DFT results

Compound & Space group & Case & Method & Remark & Result & measured \\
\hline
rhombohedral ZrHfCSe & R3m & ε_biax = +1.2% in the (0001) plane & PBEsol & - & strain normal to the (0001) plane -0.835 % & - \\
cubic TiH2 & - & ε_[111] = -1.2%, uniaxial & PBEsol & - & volume 7.0 Å³ per atom & unstrained TiH2 (Fm-3m): volume = 7.42 Å³/atom (diffraction) \\
orthorhombic WTiSi4 & F222 & - & PET-MAD-S 1.6 (machine-learned potential) & - & shear modulus (Hill average) 136.1 GPa; Young's modulus (Hill average) 323.2 GPa & - \\
hexagonal VMoS4 & P-6m2 & ε_biax = -1.6% in the (0001) plane & PBE+D3(BJ) & - & magnetic moment 0.11 μB per atom & - \\
tetragonal Co5Mn2ScB2 & P4/mbm & - & PBE & - & volume 10.8 Å³ per atom & - \\
cubic BaCsI3 & Pm-3m & lattice parameters set to CsPbI3 values & PBEsol & - & mean distance to the nearest neighbour 3.390 Å; mean distance from the Ba site to its 6 nearest neighbours 3.130 Å & - \\
tetragonal AlFe6SbN2 & I-42m & lattice parameters set to Fe6AlAsN2 values & PBE & doubtful: the cell's symmetry or starting geometry may have kept it from a lower structure & density of states within about 0.2 eV of the Fermi level 0.742 states/eV per atom; spin polarisation near the Fermi level 20.73 %; largest spin moment on one atom 1.227 μB & - \\
trigonal GaSc2Y3N6 & P3m1 & - & PBE & - & electron effective mass 0.25 electron masses & - \\
trigonal InSc2N3 & P-3m1 & - & PET-MAD-S 1.6 (machine-learned potential) & - & volume 11.7 Å³ per atom & - \\
bixbyite Al2O3 & - & - & SevenNet-l3i5+D3(BJ) (machine-learned potential) & - & volume 8.9 Å³ per atom & Al2O3 (R-3c): volume = 8.50 Å³/atom (diffraction) \\
β-BiI & - & ε_biax = +3.6% in the (100) plane & r2SCAN+D3(BJ) & - & lattice constant a 14.36 Å; lattice constant b 4.535 Å; lattice constant c 11.00 Å; density 6.555 g/cm³; mean distance to the nearest neighbour 3.098 Å; shortest distance from Bi to its first shell of neighbours 3.055 Å & BiI (C2/m): a = 14.386, b = 4.43, c = 10.493 Å (on the paper's own axes) \\
tetragonal AuNiMn2 & P4/mmm & - & LDA & - & volume 13.1 Å³ per atom & - \\
MnPO3 & - & 2D form & PBEsol & not the ground state & magnetic moment 1.00 μB per atom & - \\
rhombohedral ZrSi5N8 & R-3m & - & GLLB-SC & - & computed smallest direct gap 3.508 eV & - \\
rhombohedral AlLuSc2O6 & R3 & - & PBE & - & computed smallest direct gap 4.478 eV & - \\
monoclinic RuSbS & P2_1/c & - & PBEsol & - & density 7.815 g/cm³; mean distance to the nearest neighbour 2.402 Å; lattice constant a 6.177 Å; lattice constant b 6.108 Å; lattice constant c 6.185 Å; β of the conventional cell 111.8 ° & density = 7.76 g/cm³ (arsenopyrite type, 298 K, X-ray density) \\